DFT results

Calculations on Hf2PtS6 [P-3m1] (-1% uniaxial strain along [11-20]) with rVV10 yield a volume of 21.5 Å³ per atom.

Calculations on TaRh2Ni [P4/mmm] with LDA yield a volume of 13.3 Å³ per atom.

With WC, we obtain for chalcopyrite AgGaS2 [I-42d] (-1.5% uniaxial strain along [001]) (remark: without LO-TO splitting) a highest zone-center phonon of 358 cm⁻¹. Experiment gives unstrained AgGaS2 (I-42d) a highest zone-centre phonon of 368.3 cm⁻¹ (E(TO) mode).

Calculations on Rb2LiSbCl6 [Fm-3m] (same cell size and shape as Rb2LiAlCl6) with G0W0+BSE yield a refractive index at 589 nm with excitons of 2.019.

With HSE, we obtain for Pt3GeSi2 [Cm] a theoretical band gap of 0.00 eV.

Calculations on RbBrF [I4/mmm] with HSE yield a theoretical smallest direct gap of 3.768 eV.

Calculations on Ta2NbV3C3 [P3m1] with mBEEF (remark: doubtful: the average over energy may be far from the value at the Fermi level itself, and can even change the other way) yield a density of states within about 0.2 eV of the Fermi level of 0.348 states/eV per atom.

With r²SCAN, we obtain for Mg6GeO8 [Fm-3m] a volume of 9.8 Å³ per atom.

With TPSS, we obtain for Ti3Pd [I4/mmm] a volume of 16.0 Å³ per atom.

With GGA-PBEsol, we obtain for Sr2MnZnO2Te2 [Cm] a volume of 22.8 Å³ per atom.

With GGA-PBEsol, we obtain for KLi2F3 [Immm] a volume of 11.4 Å³ per atom.

Calculations on ScIn2Te2S2 [Cm] with TM yield a theoretical band gap of 0.00 eV.

With HSE, we obtain for LuTaN2O [Pmc21] a theoretical band gap of 2.53 eV.

With r²SCAN+D3(BJ)+SOC, we obtain for zinc-blende ZnTe ((001) in-plane biaxial strain of -1%) a volume of 27.8 Å³ per atom. In the lab, unstrained ZnTe (F-43m) shows a volume of 28.08 Å³/atom (diffraction).

Calculations on NaLuS2 [R-3m] with r²SCAN yield a volume of 21.6 Å³ per atom. Measurements on it find a volume of 21.49 Å³/atom (293 K, diffraction).

With r²SCAN, we obtain for SrCaAuAl [Amm2] (same cell size and shape as SrCaAuZn) an electron-phonon coupling constant λ of 0.497 and an electrons' mean free path at 300 K of 4.663 nm.

Calculations on Ba5Ca3Cd2 [P1] with GGA-PBEsol yield a longitudinal speed of sound in a polycrystal of 2.512 km/s, a transverse speed of sound in a polycrystal of 1.430 km/s and an elastic Debye temperature of 135.0 K.

With LAK, we obtain for VIr [Pm-3m] a volume of 14.5 Å³ per atom. In the lab, VIr (P4/mmm) shows a volume of 13.79 Å³/atom (diffraction).

Calculations on 2H-NbSe2 ((0001) in-plane biaxial strain of +1.5%) with PBEsol+DMFT yield a theoretical band gap of 0.00 eV. As measured, unstrained NbSe2 (P63/mmc) has a band gap of 0 eV (a metal, no gap).

With GGA-PBEsol, we obtain for CaAl2C2 [P-3m1] a formation energy of -0.26 eV per atom.

Calculations on NaCaMgInBr6 [R3] with r²SCAN+SOC yield a volume of 30.9 Å³ per atom.

Calculations on scheelite-type NaBiW2O8 [I-4] with LDA yield a theoretical smallest direct gap of 3.383 eV. In experiments on NaBiW2O8 (alloy, I41/a), the band gap is 3.47 eV (optical absorption).

Calculations on Zr2TiMnAl3 [P6mm] with SevenNet-l3i5 (machine-learned potential) (remark: doubtful: this method may have relaxed the cell to another structure than the given one) yield a shear modulus (Hill average) of 50.99 GPa, a Young's modulus (Hill average) of 134.2 GPa, an elastic constant C11 of 187.2 GPa, an elastic constant C12 of 92.17 GPa, an elastic constant C13 of 74.61 GPa and an elastic constant C33 of 234.8 GPa.

With GGA-PBEsol, we obtain for BaSiF6 [Fm-3m] ((001) in-plane biaxial strain of +1.5%) a volume of 19.9 Å³ per atom. In the lab, unstrained BaSiF6 (R-3m) shows a volume of 13.08 Å³/atom (diffraction).

With rev-vdW-DF2, we obtain for WVC2 [P31m] a volume of 10.5 Å³ per atom.

Calculations on Na2LiCe3S6 [C2/m] with r²SCAN yield a volume of 24.2 Å³ per atom.

Calculations on FrCs2TaO4 [I-42m] with r²SCAN yield a volume of 26.4 Å³ per atom.

With MACE-MPA-0 (machine-learned potential), we obtain for Ag4Sn [I4/m] a bulk modulus of 69 GPa.

With PET-OMat-S (machine-learned potential), we obtain for Ni6SiAs [P4/mmm] (remark: without LO-TO splitting) a highest zone-center phonon of 310 cm⁻¹.

Calculations on MgMnSn [P4/nmm] with HSE yield a lowest optical phonon at the zone centre (negative if imaginary) of 76.27 cm⁻¹.

With revPBE0, we obtain for chalcopyrite ZnGeSb2 [I-42d] (-3% biaxial strain in the (001) plane) a theoretical smallest direct gap of 1.059 eV, an energy relative to the unstrained cell of 14.80 meV/atom and a mean in-plane stress, positive in tension of -2.770 GPa.

Calculations on CuAl2Se3I [Cm] (P = 8 GPa) with GGA-PBEsol (remark: without LO-TO splitting) yield a highest zone-center phonon of 423 cm⁻¹.